Computed values

Q: What does AM05 give for Ru2ScKO6 (P4/mmm) (at 6 GPa)?
A: The density of states within about 0.2 eV of the Fermi energy is 0.586 states/eV per atom.

Task: estimate the PET-OMat-S (machine-learned potential) result for CdNi4Y (F-43m) (-0.5% biaxial strain in the (001) plane).
Answer: strain energy 0.448 meV atom⁻¹ and mean in-plane stress (negative in compression) -1.010 GPa

Q: What does r2SCAN meta-GGA give for Nb3TiC2Sn2 (P3m1)?
A: The second-order elastic constant C33 is 270.5 GPa, the second-order elastic constant C44 is 102.3 GPa, the isotropic Poisson ratio (VRH) is 0.271, the longitudinal sound velocity vl (polycrystalline) is 5.936 km/s, the S-wave velocity of the polycrystalline material is 3.325 km/s and the Debye temperature from elastic constants is 440.3 K.

Task: estimate the HSE03 result for O3-sodium cobalt oxide (-1% uniaxial strain along [1-100]).
Answer: calculated min. direct gap 3.944 eV

Q: What does HSE06 hybrid DFT give for BaTeSe2 (P4mm)?
A: The average volume per atom is 31.6 Å³/atom.

Task: estimate the DFT (PBEsol) result for Be2Hf (P6/mmm).
Answer: lowest optical-branch frequency at the BZ center (negative for an imaginary mode) 369.6 cm⁻¹

Q: What does r2SCAN meta-GGA give for ScRh4Al3 (R-3m)?
A: The second-order elastic constant C33 is 326.1 GPa, the second-order elastic constant C44 is 99.96 GPa, the isotropic Poisson ratio (VRH) is 0.281, the longitudinal sound velocity vl (polycrystalline) is 6.414 km/s, the S-wave velocity of the polycrystalline material is 3.541 km/s and the Debye temperature from elastic constants is 487.5 K.

Task: estimate the HSE06 hybrid DFT result for GaK6BAs4 (C2).
Answer: d_avg (K site to first-shell neighbours) 3.617 Å

Task: estimate the PBEsol+DMFT result for VNiCoGa (F-43m).
Answer: largest persistent d-electron local moment in the paramagnet 0.483 μB, largest equal-time local magnetic moment of any d shell 1.892 μB and mass enhancement factor 1.651

Task: estimate the r²SCANh result for VTiZr2S8 (P-3m1) (at 1 GPa).
Answer: magnetic moment 0.08 μB/atom

Task: estimate the HSE06 hybrid DFT result for Pt3TcO6 (Cmmm).
Answer: calculated band gap 0.00 eV

In the lab, UCu2Si2 (I4/mmm) shows a saturation moment per atom of 0.31 μB (single crystal, 4.2 K, magnetisation).
Task: estimate the r2SCAN meta-GGA result for UCu2Si2 (P4/nmm).
Answer: magnetic moment 0.52 μB/atom

Q: What does MGGAC give for InHgTeI (P3m1) (+1.6% biaxial strain in the (0001) plane, other dimensions held)?
A: The directionally averaged hole effective mass (harmonic mean) is 0.434 m_e.

Task: estimate the PET-OMat-S+D3(BJ) (machine-learned potential) result for CdAuKS2 (P2/c) (+1% uniaxial strain along [100], other dimensions held).
Answer: strain energy 0.295 meV atom⁻¹ and σ_uniaxial (tensile > 0) 0.371 GPa

Task: estimate the MACE-MPA-0 (machine-learned potential) result for VTaHf2Si4 (Pmm2).
Answer: lowest optical-branch frequency at the BZ center (negative for an imaginary mode) 42.05 cm⁻¹

Q: What does DFT-LDA give for TiSnBa2O6 (P4/mmm) (started as P4/mmm)?
A: The average volume per atom is 13.0 Å³/atom.

Task: estimate the r²SCAN+D3(BJ) result for C18H10Cl2O2Se2 (P-1) (at 1 GPa).
Answer: unit cell dimension a 3.753 Å, unit cell dimension b 8.660 Å, c 11.15 Å, calculated density 2.240 g/cm^3, average distance from each atom to its closest neighbor 1.274 Å and minimum first-shell coordination distance d_min of Cl 1.736 Å

When SiC (phase not stated) is measured, the electron mass is 0.6 m_e.
Task: estimate the DFT (PBEsol) result for silicon carbide (P3m1).
Answer: conduction-band effective mass 0.35 m_e

Q: What does DFT (PBEsol) give for CdGaInO4 (R3m) (on the lattice of InGaZnO4)?
A: The calculated min. direct gap is 1.032 eV.

Experimentally, unstrained WO3 (P21/c) has an electron mass of 0.9 m_e (298 K, approximate value).
Task: estimate the HSE06 hybrid DFT result for tungsten(VI) oxide (Pbcn) (-3% biaxial strain in the (001) plane, other dimensions held).
Answer: conduction-band effective mass 0.41 m_e

Q: What does r2SCAN meta-GGA give for ordered LiIn0.5Ga0.5SeTe (Aem2)?
A: The conduction-band effective mass is 0.25 m_e.

Task: estimate the r2SCAN meta-GGA result for Zn2V2Se3S3 (Pm).
Answer: magnetic moment 0.21 μB/atom

Q: What does SevenNet-0 (machine-learned potential) give for Al3Ti4 (P6/mmm)?
A: The average volume per atom is 16.7 Å³/atom.

Task: estimate the TM result for NbSn2 (Fddd) (remark: doubtful: it includes the strain energy of another functional's geometry).
Answer: E_form -0.30 eV/atom